When CsAsH2 (space group Amm2, no. 38) (gap: HSE06, wavelength: 589, thickness: 500) is calculated with an independent-particle absorption spectrum (r2SCAN+rVV10, shifted to HSE06's gap), the computed offset of the absorption edge above Eg is 1.10 eV, the spread of the absorption onset energy E_onset between polarisations is 0.66 eV, the abs. coeff. (589 nm) is 0.00 per μm, the theoretical maximum solar cell efficiency for a film 500 nm thick is 2.7 %, the refractive index at 589 nm is 2.08 and the birefringence value (Δn) at λ = 589 nm is 0.041.
We ran r2SCAN+rVV10 on PbBrCl3 (space group P2_1/m, no. 11) and found that its lowest zone-center optical phonon frequency is 32 cm^-1 and its highest Γ-point phonon frequency including LO–TO splitting is 329 cm^-1.
We ran DFT (r2SCAN) on Zr2Sn (space group P6_3/mmc, no. 194) and found that its phonon-limited resistivity at 300 K along the most conductive direction (r2SCAN) is 28.05 uOhm cm, its maximum-to-minimum directional resistivity ratio from the r²SCAN functional is 3.24, its ρph(77 K) from Ziman's formula with r2SCAN is 8.29 uOhm cm, its phonon-limited temperature coefficient of resistivity α (r2SCAN, 300 K) is 0.36 % per K, its Drude relaxation time at 300 K (r2SCAN) is 33.5 fs and its intraband plasma energy at the r2SCAN level is 1.68 eV.
We ran DFT (r2SCAN) on ScAlO3 (space group R-3, no. 148) (remark: without LO-TO splitting) and found that its highest phonon wavenumber at q = 0 (without LO–TO splitting) is 709 cm^-1.
When Cs2TlBiCl6 (space group Fm-3m, no. 225) is calculated with r2SCAN+rVV10, the magnetic moment per atom is 0.00 μB/atom.
When Fe3Si (space group P6_3/mmc, no. 194) is calculated with DFT (r2SCAN), the volume is 11.4 Å³/atom. Measurements on Fe3Si (Fm-3m) find a volume of 11.24 Å³/atom (diffraction).
We ran hybrid DFT (HSE06) on Li2HgSnSe4 (space group I-4) and found that its enthalpy of formation is -0.80 eV per atom.
We ran DFT (r2SCAN) on Y2CdGe2 (space group P4/mbm, no. 127) and found that its computed band gap is 0.00 eV.
We ran DFT (r2SCAN) on LiZnVO4 (space group P2_1, no. 4) and found that its enthalpy of formation is -2.27 eV per atom.
We ran DFT (PBEsol) on LiIr (space group P-6m2, no. 187) and found that its smallest principal value of the phonon-limited resistivity tensor at 300 K is 6.43 uOhm cm, its resistivity anisotropy ρ_max/ρ_min is 250.55 and its line resistivity at 8 nm linewidth and 300 K (square cross-section) is 9.9 uOhm cm.
When Re2RuB (space group C2/m) is calculated with DFT (r2SCAN), the enthalpy of formation is -0.21 eV per atom.
We ran r2SCAN, at 300 K with vibrations on LuFe2B6 (space group Immm, no. 71) and found that its r2SCAN volume at 300 K including vibrational effects is 8.80 Å³/atom.